At the r2SCAN meta-GGA level, CuMnF<sub>4</sub> [P2<sub>1</sub>/c] shows a theoretical density of 4.42 g/cc, an energy above the convex hull of competing phases of -16 meV per atom and an E<sub>coh</sub> of 4.15 eV atom⁻¹.

According to r2SCAN meta-GGA, ZrNb<sub>2</sub>H<sub>4</sub> [Fd-3m] has a theoretical density of 6.50 g/cc, an E<sub>coh</sub> of 4.33 eV atom⁻¹ and a density of states at the Fermi energy of 0.541 per eV per atom.

At the r2SCAN+rVV10 level, CsBi<sub>2</sub>ClF<sub>6</sub> [P-3m1] shows a cell volume per atom of 18 Å^3/atom.

According to r2SCAN meta-GGA, Nb2CBi [P63/mmc] has a theoretical density of 10.00 g/cc, an energy above the convex hull of competing phases of 156 meV per atom and a density of states at the Fermi energy of 0.69 per eV per atom.

According to an optimally tuned hybrid (PBE-based, with a spin-orbit correction), matlockite-type BaIF [P4/nmm] has a computed E<sub>g</sub>^dir − E<sub>g</sub> (optimally tuned hybrid) of 0.00 eV.

Experimentally, Sr2FeO3Cl (P4/nmm) has a volume of 15.72 Å³/atom (diffraction). At the r2SCAN+U level, Sr2FeO3Cl [P4/nmm] shows a cell volume per atom of 16 Å^3/atom.

At the r2SCAN+rVV10 with independent particles and HSE06's gap level, Zr2IBr3 [P3m1] (gap: HSE06, wavelength: 589, thickness: 500) shows a polarization-dependent absorption edge shift of 0.18 eV, an α at λ = 589 nm of 34.59 per μm, a theoretical maximum solar cell efficiency for a film 500 nm thick of 8.7 % and an electronic contribution to the relative permittivity at the independent-particle level of 9.68.

According to GW (G0W0 from HSE06), YSiTe<sub>3</sub> [R-3] (start: HSE06) has a computed energy band gap of 2.1 eV.